First-principles data

SiO2 (Ibam), -3.6% uniaxial strain along [100] by GGA-PBEsol → lowest zone-center optical phonon frequency (negative if imaginary) -38.78 cm⁻¹, mean high-frequency relative permittivity 2.489, directionally averaged long-wavelength refractive index 1.578; vs observed: unstrained SiO2 (amorphous): electronic permittivity = 2.25, refractive index = 1.46 (glass)
Al4SiC4 (P63mc) by PBE0 → cell volume per atom 11.1 Å^3/atom; vs observed: volume = 11.20 Å³/atom (298 K, diffraction)
Mo-Co compound MoCo5 (P-62m) by EAM (force field) → lowest zone-center optical phonon frequency (negative if imaginary) 115.5 cm⁻¹
Be2AgGaSe4 (beryllium silver gallium selenide) (I-42m) by HSE06 (remark: without LO-TO splitting) → highest Γ-point phonon frequency 491 cm⁻¹
Al2BaSi2O8 (P-3) by HSE06 → computed direct gap E_g,dir 6.902 eV
Bi2AsN (P4/mmm) by r²SCAN → cell volume per atom 22.2 Å^3/atom
CdCu (P4/mmm) by PET-OMAD-S (machine-learned potential) → formation energy per atom 0.04 eV/atom
MgGa2GeN4 (I-42m) by GGA-PBEsol → electron effective mass 0.19 m_e
HfMo4 (R-3m) by HSE06 → elastic constant C33 320.9 GPa, elastic constant C44 127.5 GPa, VRH Poisson's ratio 0.317, aggregate compressional wave velocity V_P 5.682 km/s, v_t (polycrystal) 2.941 km/s, Debye temperature derived from elastic moduli 386.3 K
Tl2Ga3P3S3 (Pm) by optB88-vdW (remark: doubtful: the gap is so narrow that the bands may be inverted) → hole effective mass m_h* harmonically averaged over directions 0.574 m_e
Ga3CuP2S2 (P-4m2), on the lattice of CuIn3P2S2 by HSE06 → computed direct gap E_g,dir 0.915 eV
Al4ZnAs4Se (R3m) by r²SCAN → formation energy per atom -0.67 eV/atom
TlAl3P4 (thallium aluminum phosphide) (P3m1) by GGA-PBEsol → lowest zone-center optical phonon frequency (negative if imaginary) 45.05 cm⁻¹
Cu-Co compound Cu7Co (Fm-3m) by HISS (remark: not the ground state) → magnetic moment per atom 0.26 μB per atom
Pb2Sn2STe2Se (Pm) by rev-vdW-DF2 → cell volume per atom 32.3 Å^3/atom
MgCu2ZrTe4 (magnesium copper zirconium telluride) (I-42m) by r²SCAN (remark: without LO-TO splitting) → highest Γ-point phonon frequency 248 cm⁻¹
Ta2Nb2MoP5 (tantalum niobium molybdenum phosphide) (P-6m2) by GGA-PBEsol → bulk modulus 213 GPa
Ti4GeC2S (P-6m2) by r²SCAN+rVV10 → formation energy per atom -1.22 eV/atom
InPOS3 (P1) by r²SCAN → cell volume per atom 23.1 Å^3/atom
Ni-In compound Ni5In (Cmmm) by r²SCAN+rVV10 → cell volume per atom 11.8 Å^3/atom
AlB2N3 (Imm2) by G0W0+BSE → refractive index at 589 nm including excitonic effects 2.144
VF5 (vanadium fluoride) (Cc), at 2 GPa by MACE-MPA-0+D3(BJ) (machine-learned potential) (remark: without LO-TO splitting) → highest Γ-point phonon frequency 790 cm⁻¹
RbCa2Cl5 (Immm), at 1.5 GPa by r²SCAN → a-axis length 4.143 Å, lattice parameter b 6.931 Å, cell length c 14.43 Å, mass density 2.747 g/cm^3, mean nearest-neighbour (NN) spacing 2.826 Å, minimum distance from Rb to its nearest neighbors 3.466 Å
Mn-Co-Tl-In compound MnCo4Tl2In (Pmmm) by r²SCAN (remark: doubtful) → cell volume per atom 15.3 Å^3/atom